Formula, Symmetry, Case, lab value, Method, Remark, Magnetic moment [Bohr magnetons per atom]
Co2Al, P-3m1, -, -, PBEsol, -, 0.7
CoFe, P21/m, "(010) surface, 7.9 Å film", -, PBEsol, -, 2.2
CoPdNi, P3m1, -, -, r²SCAN, -, 1.0
MnAlGe, -, "(100) film, about 8 Å thick", -, r²SCAN, -, 0.9
L12 Ni3Fe (111), -, 4.1 Å thin film, -, LDA, -, 1.2
FeNiB, Ima2, -, -, LDA, -, 0.8
RhCo, P-6m2, -, -, PBE, -, 1.3
nickel oxide (NiO), -, "(001) surface slab, t ≈ 8 Å, outermost Ni atoms replaced with Zn", -, PBE, -, 0.5
L10 FeNi, P4/mmm, -, "Fe0.5Ni0.5 (alloy, Fm-3m): saturation moment per atom 1.65 μB (magnetisation)", r²SCAN, -, 1.7
IrNi3, R-3m, "(11-20) surface, 7.8 Å film", -, r2SCAN+rVV10, -, 0.8
cobalt(II) iodide (CoI2), -, nanosheet, -, optB86b-vdW, -, 0.9
Fe3CoPtNi, Amm2, -, -, r²SCAN, -, 1.9
TiCo (110), Pm-3m, 6.2 Å thin film, -, r²SCAN, doubtful, 0.1
Au2CoSn, P4mm, -, -, LDA, -, 0.2
rock salt manganese(II) oxide (110), -, 9.4 Å thin film, -, PBE, not the ground state, 2.4
cobalt aluminide (CoAl), R-3m, "(10-10) slab, 6.2 Å thin film", -, r²SCAN, -, 0.6
HfVS4, P2/m, "sheet, 2 layers", -, LDA, -, 0.2
Co2NiCu (100), I4/mmm, 6.9 Å thin film, -, PBE, -, 1.0
VCrBr3Cl3, -, nanosheet, -, MS2, -, 0.6
rutile VO2, P42/mnm, "(001) surface, 4.2 Å film", -, LDA, -, 0.1
Fe2PdCo3Ni3, P31m, -, -, LAK, -, 1.5
HfTiNb4Mn2P4, Pm, -, -, r2SCAN+rVV10, -, 0.4
Al3VO6, R-3, -, -, AM05, -, 0.2
CuNi (110), P4/mmm, 7.0 Å thin film, -, PBE, -, 0.3